First-principles data

| crystal | symmetry | system | theory | remark | result | experiment |
|---|---|---|---|---|---|---|
| anatase hafnium oxide | - | - | PBE0 | - | computed Eg (direct) 7.204 eV | HfO2 (monoclinic, P21/c): smallest direct gap 5.61 eV (powder, 300 K, diffuse reflectance) |
| ordered RbTa0.5Nb0.5O3 | P4/mmm, no. 123 | +5.4% [110]/[001] shear strain | GGA-PBE | - | average distance from each atom to its closest neighbor 2.191 Å; shortest Rb–neighbor distance in the first coordination shell 2.817 Å; largest Rb–ligand distance in the first coordination shell 2.939 Å | - |
| Ga2AlPAs2 | P3m1, no. 156 | - | r2SCAN+D3(BJ)-ATM | - | direction-averaged hole mass mh (harmonic mean) 0.206 mₑ; Hill shear modulus 49.79 GPa; E_VRH 123.8 GPa; second-order elastic constant C11 155.6 GPa; second-order elastic constant C12 47.42 GPa | - |
| IrCo2Ni | P4/mmm, no. 123 | - | GGA-PBE | - | formation energy per atom 0.07 eV/atom | - |
| fcc indium | - | - | RPBE | - | second-order elastic constant C44 7.05 GPa | - |
| ordered Sn0.5Ge0.5O | Pmc21, no. 26 | - | MS2 | - | average electron effective mass 0.36 mₑ | - |
| Na2CoO2F | P-3m1, no. 164 | - | PBE+U | - | average volume per atom 10.3 A^3/atom | - |
| 2H-germanium | - | - | DFT-LDA | doubtful | second-order elastic constant C44 43.24 GPa; Hill-averaged Poisson ratio 0.222; hardness (Vickers, empirical estimate) 7.573 GPa; speed of sound (longitudinal, polycrystalline) 5.041 km s⁻¹; polycrystalline transverse sound velocity 3.012 km s⁻¹; ΘD (elastic) 355.2 K | Ge (Fd-3m): Poisson's ratio 0.28, longitudinal speed of sound 5400 m/s; Ge (cubic, Fd-3m): transverse speed of sound 3.207 km/s (0 K); Ge (diamond, Fd-3m): Knoop hardness 800 kgf/mm² (298 K); Ge (phase not stated): Debye temperature 374 K (low-temperature value) |
| InAl2GaO6 | R3 | +3% biaxial strain in the (0001) plane | GGA-PBE | doubtful | direction-averaged hole mass mh (harmonic mean) 1.902 mₑ | - |
| Ni3Ru | R-3m, no. 166 | - | GGA-PBE | - | second-order elastic constant C12 156.0 GPa; second-order elastic constant C13 122.4 GPa; second-order elastic constant C33 383.4 GPa; second-order elastic constant C44 94.20 GPa; max. atomic spin moment ms 0.563 Bohr magnetons; Hill-averaged Poisson ratio 0.293 | - |
| SnSi2 | P-3m1, no. 164 | - | GFN1-xTB (tight binding) | - | second-order elastic constant C44 25.07 GPa | - |
| ZrWSi | Ima2 | - | GGA-PBEsol | - | density of states within about 0.2 eV of the Fermi energy 0.542 states/eV per atom | - |